DFT results

Calculations on K3RbSeTe4 (space group #44) with PBEsol+D3 yield a volume of 39.5 Å³/atom.
Calculations on beta-GaS (space group P63/mmc) (-1% biaxial strain in the (0001) plane) with MACE-MPA-0+D3(BJ) (machine-learned potential) yield a volume of 21.6 Å³/atom. When unstrained GaS (P63/mmc) is measured, the volume is 21.57 Å³/atom (diffraction).